Formula, Space group, System, Functional, Remark, Result, measured
orthorhombic SiP, Cmc2₁, -, r2SCAN+rVV10, -, volume 21 A^3/atom, "volume = 20.64 Å³/atom (293 K, diffraction)"
monoclinic HgTaF₆, C2/m, -, HSE06, -, calculated band gap Eg 5.0 eV, -
MgPdGa, P63/mmc, -, r²SCAN, -, enthalpy of formation -0.6 eV per atom, -
orthorhombic AgTaS₃, Cmcm, -, r²SCAN, -, enthalpy of formation -0.8 eV per atom, -
rhombohedral ordered PbTe₀.₅S₀.₅, R3̄m, -, r2SCAN+rVV10, -, total magnetic moment per atom 0.0 Bohr magnetons per atom, -
hexagonal TiTe, P6̄m2, -, rev-vdW-DF2, -, volume 21 A^3/atom, TiTe (P63/mmc): volume = 20.34 Å³/atom (diffraction)
tetragonal LuIn₇P₈S₃₂, I4̄, -, r2SCAN+rVV10, -, density 3.22 g/cm³; energy relative to competing phases 27 meV per atom; atomisation energy per atom 3.67 eV per atom, -
La3Pt4Zn4, Immm, -, r²SCAN, -, enthalpy of formation -1.0 eV per atom, -
TaRh2B2, P31, "wavelength: 633, thickness: 10", "r2SCAN, from the optical spectrum", -, Drude plasma energy ħω_p 1.76 eV, -
trigonal Zn₂P₂Se₆, P3̄1c, -, r2SCAN+rVV10, -, enthalpy of formation -0.4 eV per atom, -
orthorhombic Mg₂SnO₄, Cmmm, -, HSE06, -, calculated band gap Eg 4.8 eV, -
AgHgGaSe3, C2221, -, r2SCAN+D4, -, total magnetic moment per atom 0.0 Bohr magnetons per atom, -
trigonal Tl₂ZrF₆, P3̄m1, "gap: HSE06, wavelength: 180, thickness: 500", "r2SCAN+rVV10 with independent particles and HSE06's gap, at long wavelengths", -, static refractive index in the independent-particle approximation 1.77; static birefringence Δn (IPA) 0.031, -
monoclinic Y₄C₂I₅, C2/m, -, r2SCAN+rVV10, -, calculated band gap Eg 0.0 eV, -
hexagonal Zr₃Ti₂Sn₄, P6₃/mcm, -, "a learned potential, quasi-harmonic to first order, on a structure that the potential relaxed and DFT didn't", -, "αL (directional avg., 300 K, ML potential) 9.5 ×10⁻⁶ K⁻¹; average coefficient of linear thermal expansion between 300 and 1000 K from a machine-learned interatomic potential 9.9 ×10⁻⁶ K⁻¹; average Grüneisen parameter at 300 K from a machine-learning potential 1.68; MLIP-predicted isochoric thermal pressure coefficient at 300 K 3.18 MPa/K; linear thermal expansion coefficient along the a axis at 300 K from a machine-learning potential 9.5 ×10⁻⁶ K⁻¹; αb (300 K, MLIP) 9.5 ×10⁻⁶ K⁻¹", -
chalcopyrite CdSnP₂, I4̄2d, "gap: HSE06, wavelength: 589, thickness: 500", r2SCAN with independent particles and HSE06's gap, -, ion-clamped dielectric constant within the independent-particle approximation (IPA) 10.00, electronic permittivity = 10 (chalcopyrite)
tetragonal LiPtH₂, P4/mmm, -, "phonons alone in PBEsol, at 300 K", -, electronic mean free path ℓ at T = 300 K 20.3 nm, -
Li5Al6H4, R-3m, -, r2SCAN+rVV10, -, current spin polarization (I_maj − I_min)/(I_maj + I_min) 0.0 %; rms electron velocity at the Fermi level 9.43 10⁵ m/s; minimum plasma frequency over all directions 0.53 eV; resistivity × mean free path (ρλ) 15.5 10⁻¹⁶ Ω m²; minimum ρλ over the transport axes 10.4 10⁻¹⁶ Ω m²; ρ0λ along the worst transport axis 892.1 10⁻¹⁶ Ω m², -
orthorhombic LiAu₂I₃, Fmmm, -, r2SCAN+rVV10, -, lowest zone-centre optical mode frequency -12 cm⁻¹; highest Γ-point phonon frequency including LO–TO splitting 235 cm⁻¹, -
orthorhombic Tl₂CdTe₂, Cmc2₁, -, r2SCAN+rVV10, -, total magnetic moment per atom 0.0 Bohr magnetons per atom, -
Na3Sc7S12, P2/m, -, r²SCAN, -, volume 21 A^3/atom, -
cubic NaSr₂MnH₆, Fm3̄m, -, r2SCAN+rVV10, -, total magnetic moment per atom 0.0 Bohr magnetons per atom, -
rhombohedral Cs₃Mn₂GeCl₉, R3m, -, HSE06, -, calculated min. direct gap 4.27 eV, -
tetragonal HoOCl, P4/nmm, -, HSE06, 4f levels left out, calculated band gap Eg 6.5 eV, -
hexagonal Mg₂AgZn₃, P6₃/mmc, -, r²SCAN, -, enthalpy of formation -0.2 eV per atom, -
cubic Mg₃Ga, Pm3̄m, -, PBE, -, density 2.86 g/cm³; energy relative to competing phases 30 meV per atom; atomisation energy per atom 1.86 eV per atom; total density of states (TDOS) at EF 0.40 per eV per atom, -
rhombohedral Cu₂Al₃TaS₈, R3̄m, -, HSE06, -, calculated min. direct gap 0.77 eV; calculated electronic band gap Eg with SOC included 0.77 eV, -
orthorhombic Li₂Ca(O₂)₂, Pnnm, -, r²SCAN, -, volume 11 A^3/atom, -
K2NiF4-type K₂MgF₄, -, -, "r2SCAN, of the electrons alone, at long wavelengths", -, refractive index 1.401; birefringence Δn 0.003, refractive index = 1.381 (in the basal plane)
Tc2FeP4, C2/m, -, PBEsol, -, enthalpy of formation -0.6 eV per atom, -
NaBa3N, Pm-3m, -, r²SCAN, -, volume 38 A^3/atom, -
orthorhombic PbLuCuSe₃, Cmcm, -, r²SCAN, -, enthalpy of formation -1.1 eV per atom, -